Computed values

DFT-HSE06 gives LaCsS2 in #194 (remark: without LO-TO splitting) a highest zone-center phonon of 269 cm⁻¹. DFT (LDA) predicts that Ni2FeMn in #47 (ε = +3% along [001], all other strain components zero) (remark: not the ground state) has a magnetic moment of 1.26 μB per atom. rev-vdW-DF2 predicts that HfZrSnSe6 in R-3 has a volume of 25.7 Å³ per atom. DFT-r2SCAN gives epsilon-Fe2N-type W2C (biaxial ε_∥ = +1%, (11-20) plane) a strain normal to the (11-20) plane of -0.846 %. DFT-r2SCAN predicts that Au4NbMg3 in #123 (biaxial ε_∥ = +1%, (001) plane) has an energy relative to the unstrained cell of 1.117 meV/atom and a mean in-plane stress, positive in tension of 0.909 GPa. DFT-PBEsol predicts that PbCd5S4Se2 in P3m1 has an electron effective mass of 0.16 electron masses. DFT-PBEsol predicts that Rb2Si2Se5 in #15 (biaxial ε_∥ = -2.4%, (001) plane) has a volume of 31.3 Å³ per atom. vdW-DF2 gives GeSe in #139 a volume of 29.1 Å³ per atom. In experiments on GeSe (Pnma), the volume is 22.91 Å³/atom (diffraction). r2SCAN+SOC gives Sn2In3Cu2 in #12 a density of states within about 0.2 eV of the Fermi level of 0.393 states/eV per atom. PET-MAD-S 1.6+D3(BJ) (machine-learned potential) predicts that CsBrF6 in #166 has a volume of 17.9 Å³ per atom. In experiments on CsBrF6 (R-3), the volume is 17.48 Å³/atom (diffraction). HSE06+D3 predicts that C5FeO5 in C2/c (at 3 GPa) has a computed smallest direct gap of 4.790 eV. rVV10 predicts that α-O has a computed band gap of 1.17 eV. MACE-MPA-0 (machine-learned potential) predicts that WMnCaO6 in #149 has a bulk modulus of 101 GPa. DFT-HSE06 gives Rb2KNaCu2Sb2 in Pm (on the lattice of Rb2KNaCu2As2) a mean distance to the nearest neighbour of 2.920 Å and a mean distance from the Sb site to its 2 nearest neighbours of 2.483 Å. TPSS gives IrLaMgGe2 in #119 (uniaxially strained by +3.6% along [001]) a volume of 20.0 Å³ per atom. rev-vdW-DF2 gives SnTi2ZrSe8 in #3 a formation energy of -0.95 eV per atom. DFT-r2SCAN predicts that ordered Mg0.4Hg0.6Te in #119 has a hole mass (harmonic mean over directions) of 0.175 m_e. DFT-HSE06 gives Al4Ni2PtW in #160 (uniaxially strained by +2.25% along [11-20]) a density of states within about 0.2 eV of the Fermi level of 0.396 states/eV per atom, an energy relative to the unstrained cell of 2.072 meV/atom and a uniaxial stress, positive in tension of 2.897 GPa. HSE06+D3 gives GaS in R-3m a computed band gap of 2.58 eV. Experimentally, GaS (3-layer polytype, R-3m) has a band gap of 2.55 eV (film, room-temperature photoluminescence). GW (G0W0@PBE) gives InAl3P3Sb in Pmm2 a computed band gap of 1.50 eV. r2SCAN+SOC gives Ti3Sn in Pm-3m (+1.6% biaxial strain in the (001) plane) a volume of 18.0 Å³ per atom. r2SCAN+rVV10 gives Zn2HgBeS3Se in #8 an electron effective mass of 0.18 electron masses. DFT-r2SCAN gives CuPdRh6 in #5 a formation energy of 0.06 eV per atom. DFT-PBEsol predicts that WVNb2 in #123 has a bulk modulus of 213 GPa.